{"formula": "ordered InTe0.25Se0.375S0.375", "sg": "#6", "xc": "PET-MAD-S 1.6+D3(BJ) (machine-learned potential)", "remark": "without LO-TO splitting", "highest zone-center phonon [cm-1]": 292}
{"formula": "Y2GeO5", "sg": "#15", "case": "+1.6% biaxial (001) strain at constant perpendicular cell length", "xc": "PET-OMAD-S (machine-learned potential)", "energy relative to the unstrained cell [meV/atom]": 5.144, "mean in-plane stress, positive in tension [GPa]": 3.686}
{"formula": "ordered InAs0.75Sb0.25", "sg": "#25", "xc": "PET-OMat-S (machine-learned potential)", "volume [Å³/atom]": 31.3}
{"formula": "ordered Sn0.5Si0.5C", "sg": "#186", "case": "(0001)-plane biaxial strain: -2.4%", "xc": "DFT (PBE)", "remark": "without LO-TO splitting", "highest zone-center phonon [cm-1]": 880}
{"formula": "La-Mn-Co-Pb compound La2MnCoPb2", "sg": "#115", "xc": "MACE-MPA-0 (machine-learned potential)", "volume [Å³/atom]": 26.7}
{"formula": "gold silver bromide AuAgBr2", "sg": "#160", "xc": "MACE-MPA-0 (machine-learned potential)", "volume [Å³/atom]": 31.2}
{"formula": "scandium indium aluminum nitride Sc3In2AlN6", "sg": "#8", "xc": "DFT (PBE)", "remark": "doubtful: it includes the strain energy of another functional's geometry", "formation energy [eV/atom]": -1.14}
{"formula": "defect chalcopyrite ZnGa2S4", "xc": "DFT (PBEsol)", "lowest optical phonon at the zone centre (negative if imaginary) [cm⁻¹]": 104.3, "mean electronic relative permittivity": 6.254, "long-wavelength refractive index (mean over directions)": 2.501, "birefringence (extraordinary less ordinary index)": 0.024}
{"formula": "BaSnTi2O6", "sg": "Pmm2", "xc": "LDA+U", "remark": "doubtful", "electron effective mass [m_e]": 0.90}
{"formula": "barium zirconium tin oxide Ba3ZrSn2O9", "sg": "#65", "case": "constrained to the Ba3ZrTi2O9 lattice", "xc": "DFT (PBE)", "remark": "doubtful", "hole mass (harmonic mean over directions) [m_e]": 1.092}
{"formula": "lithium cobalt niobium oxide Li2Co3NbO8", "sg": "#166", "case": "-3% [1-100] uniaxial strain, lateral dimensions fixed", "xc": "DFT (PBE)", "remark": "doubtful", "hole mass (harmonic mean over directions) [m_e]": 2.488}
{"formula": "nickel oxide NiO", "sg": "#129", "xc": "vdW-DF-C09", "volume [Å³/atom]": 9.6, "experimental value": "NiO (Fm-3m): volume 9.12 Å³/atom (diffraction)"}
{"formula": "ordered InP0.5As0.5", "sg": "#31", "case": "[100] axis strained uniaxially by +1%", "xc": "GFN1-xTB (tight binding)", "energy relative to the unstrained cell [meV/atom]": 0.458, "uniaxial stress, positive in tension [GPa]": 0.537}
{"formula": "cubic antiperovskite Ba3NSb", "sg": "Pm-3m", "xc": "WC", "calculated band gap [eV]": 0.00}
{"formula": "NaLi2CuTiSe4", "sg": "#111", "case": "(001)-plane biaxial strain: -3%", "xc": "DFT-LDA", "remark": "doubtful", "electron effective mass [m_e]": 1.20}
{"formula": "zirconium molybdenum nitride ZrMoN2", "sg": "#187", "xc": "revPBE", "remark": "doubtful: it includes the strain energy of another functional's geometry", "formation energy [eV/atom]": -0.78}
{"formula": "FeCoNi2", "sg": "Fm-3m", "xc": "DFT (PBEsol)", "formation energy [eV/atom]": 0.14}
{"formula": "InGaTe2", "sg": "R3m", "xc": "PBE+D3(BJ)", "density [g/cm³]": 5.663, "mean distance to the nearest neighbour [Å]": 2.690, "lattice constant a [Å]": 4.187, "lattice constant c [Å]": 25.48, "mean distance from the Te site to its 3 nearest neighbours [Å]": 2.769}
{"formula": "zinc-blende GaP", "sg": "F-43m", "case": "+2% biaxial strain in the (110) plane, other dimensions held", "xc": "revPBE", "calculated band gap [eV]": 1.47, "experimental value": "unstrained GaP (zincblende, F-43m): band gap 2.27 eV (300 K)"}
{"formula": "Zr3N2O3", "sg": "#63", "case": "(001)-plane biaxial strain: +2.4%", "xc": "SevenNet-0 (machine-learned potential)", "energy relative to the unstrained cell [meV/atom]": 15.03, "mean in-plane stress, positive in tension [GPa]": 6.638}
{"formula": "titanium silicide TiSi", "sg": "#194", "xc": "DFT (PBEsol)", "density of states within about 0.2 eV of the Fermi level [states/eV per atom]": 0.266, "energy relative to the Cmmm structure [meV/atom]": 560.8}
{"formula": "MgPbGe2N4", "sg": "#8", "case": "at 4 GPa", "xc": "revTPSS", "electron effective mass [m_e]": 0.56}
{"formula": "TiSiO4", "sg": "Pnc2", "case": "-3% biaxial strain in the (001) plane, other dimensions held", "xc": "DFT (r2SCAN)", "hole mass (harmonic mean over directions) [m_e]": 1.711}
{"formula": "Mg6CdZnSe8", "sg": "C2/m", "xc": "MACE-MPA-0 (machine-learned potential)", "formation energy [eV/atom]": -1.03}